{"compound": "rhombohedral Sc4PdNi3", "space_group": "R-3m, No. 166", "system": "Au substitutional on Pd, 1 in 4", "method": "DFT (r2SCAN)", "near-Fermi-level density of states (DOS, window half-width ≈ 0.4 eV) [states/eV per atom]": 0.658}
{"compound": "tetragonal Ba2ZnAl7", "space_group": "P-4m2, No. 115", "system": "K substitutional on Ba, 1 in 8", "method": "SCAN+rVV10", "near-Fermi-level density of states (DOS, window half-width ≈ 0.4 eV) [states/eV per atom]": 0.304}
{"compound": "rhombohedral MgY3Sc3Se8", "space_group": "R-3m, No. 166", "system": "neutral interstitial C atom, 30-atom cell", "method": "DFT (r2SCAN)", "near-Fermi-level density of states (DOS, window half-width ≈ 0.4 eV) [states/eV per atom]": 0.290}
{"compound": "monoclinic TaMo2SeS5", "space_group": "Cm, No. 8", "method": "OFR2", "near-Fermi-level density of states (DOS, window half-width ≈ 0.4 eV) [states/eV per atom]": 0.322}
{"compound": "hexagonal Zr5Al4", "space_group": "P6_3/mcm, No. 193", "system": "Sn substitutional on Al (13-fold site), 1 in 16", "method": "LAK", "near-Fermi-level density of states (DOS, window half-width ≈ 0.4 eV) [states/eV per atom]": 0.766}
{"compound": "tetragonal Ba3IrO7", "space_group": "P4/mbm, No. 127", "method": "DFT (LDA)", "near-Fermi-level density of states (DOS, window half-width ≈ 0.4 eV) [states/eV per atom]": 0.733, "spin polarization around the Fermi energy [%]": 5.61, "maximum spin magnetic moment on a single atom [μB]": 0.224}
{"compound": "tetragonal Pd5SnSi", "space_group": "P4/mmm, No. 123", "method": "r2SCAN+SOC", "near-Fermi-level density of states (DOS, window half-width ≈ 0.4 eV) [states/eV per atom]": 0.199}
{"compound": "tetragonal MnIr3", "space_group": "I4/mmm, No. 139", "system": "neutral Ir-on-Mn antisite defect, 32-atom cell", "method": "r2SCAN+rVV10", "near-Fermi-level density of states (DOS, window half-width ≈ 0.4 eV) [states/eV per atom]": 0.821, "spin polarization around the Fermi energy [%]": 2.44, "net spin magnetisation per cell [μB]": 2.989, "maximum spin magnetic moment on a single atom [μB]": 3.579}
{"compound": "monoclinic Ag6Al5", "space_group": "Cm, No. 8", "system": "Pb substitutional on Al (next to 4 Ag and 8 Al), 1 in 15", "method": "DFT (LDA)", "near-Fermi-level density of states (DOS, window half-width ≈ 0.4 eV) [states/eV per atom]": 0.325}
{"compound": "tetragonal La2PdCu3Al4", "space_group": "P-4m2, No. 115", "system": "Si substitutional on Al (site 1 of 3), 1 in 16", "method": "DFT (r2SCAN)", "near-Fermi-level density of states (DOS, window half-width ≈ 0.4 eV) [states/eV per atom]": 0.590}
{"compound": "tetragonal Sr2CuO2ClI", "space_group": "I4mm, No. 107", "system": "neutral Cu-on-Sr antisite defect (site 2 of 2), 35-atom cell", "method": "hybrid DFT (HSE06)", "near-Fermi-level density of states (DOS, window half-width ≈ 0.4 eV) [states/eV per atom]": 0.138}
{"compound": "monoclinic ZrTa2Ru4Ga", "space_group": "C2/m, No. 12", "method": "DFT (r2SCAN)", "near-Fermi-level density of states (DOS, window half-width ≈ 0.4 eV) [states/eV per atom]": 0.580, "formation energy referenced to the R-3m phases of Zr3Ru4Ga and Ta3Ru4Ga [meV atom⁻¹]": -15.88}
{"compound": "monoclinic Sc8Se3S4", "space_group": "C2/m, No. 12", "method": "GAM", "near-Fermi-level density of states (DOS, window half-width ≈ 0.4 eV) [states/eV per atom]": 0.551}
{"compound": "tetragonal Ba2Sr2Zn", "space_group": "I4/mmm, No. 139", "system": "Ca substitutional on Ba, 25% Ca", "method": "r2SCAN+D3(BJ)", "near-Fermi-level density of states (DOS, window half-width ≈ 0.4 eV) [states/eV per atom]": 1.039}
{"compound": "monoclinic YLu3As2SbBi", "space_group": "Pm, No. 6", "method": "DFT (r2SCAN)", "near-Fermi-level density of states (DOS, window half-width ≈ 0.4 eV) [states/eV per atom]": 0.136, "formation energy referenced to the P2/m phases of Lu4As2SbBi and Y4As2SbBi [meV atom⁻¹]": 1.450}
{"compound": "trigonal Mg3RhPt2", "space_group": "P-3m1, No. 164", "system": "neutral Pt-on-Mg antisite defect (next to 7 Pt and 1 Rh), 48-atom cell", "method": "rev-vdW-DF2", "near-Fermi-level density of states (DOS, window half-width ≈ 0.4 eV) [states/eV per atom]": 0.305}
{"compound": "B2 PdAl", "space_group": "Pm-3m", "system": "Ga substituting for Pd, 6.25% Ga", "method": "DFT (LDA)", "near-Fermi-level density of states (DOS, window half-width ≈ 0.4 eV) [states/eV per atom]": 0.306}
{"compound": "cubic TiRuRhAl", "space_group": "F-43m, No. 216", "system": "Zn substitutional on Al, 1 in 8", "method": "DFT (PBEsol)", "near-Fermi-level density of states (DOS, window half-width ≈ 0.4 eV) [states/eV per atom]": 0.252}
{"compound": "hexagonal Cu3Sn", "space_group": "P6_3/mmc, No. 194", "system": "Hf substitutional on Cu, 1 in 18", "method": "DFT (PBEsol)", "near-Fermi-level density of states (DOS, window half-width ≈ 0.4 eV) [states/eV per atom]": 0.293}
{"compound": "ScAuZnIn", "space_group": "F-43m", "system": "Ga substituting for Zn, 1 in 8", "method": "HISS", "near-Fermi-level density of states (DOS, window half-width ≈ 0.4 eV) [states/eV per atom]": 0.281}
{"compound": "monoclinic Sn3Ge7Si2", "space_group": "Cm, No. 8", "system": "Al substitutional on Ge (site 3 of 7), 1 in 21", "method": "r2SCAN+rVV10", "near-Fermi-level density of states (DOS, window half-width ≈ 0.4 eV) [states/eV per atom]": 0.116}
{"compound": "monoclinic MgAg8In2", "space_group": "C2/m, No. 12", "method": "MS-PBEl", "near-Fermi-level density of states (DOS, window half-width ≈ 0.4 eV) [states/eV per atom]": 0.273}
{"compound": "C38-type manganese aluminum germanide", "method": "MS-B86bl", "near-Fermi-level density of states (DOS, window half-width ≈ 0.4 eV) [states/eV per atom]": 0.372, "spin polarization around the Fermi energy [%]": -12.32, "maximum spin magnetic moment on a single atom [μB]": 1.969, "measured": "ordered moment 1.4 μB (powder, for Mn, neutron diffraction)"}
{"compound": "CaPd4Ga2Al", "space_group": "R-3m", "system": "neutral Ga vacancy, 32-atom cell", "method": "hybrid DFT (HSE06)", "remark": "doubtful", "near-Fermi-level density of states (DOS, window half-width ≈ 0.4 eV) [states/eV per atom]": 0.332}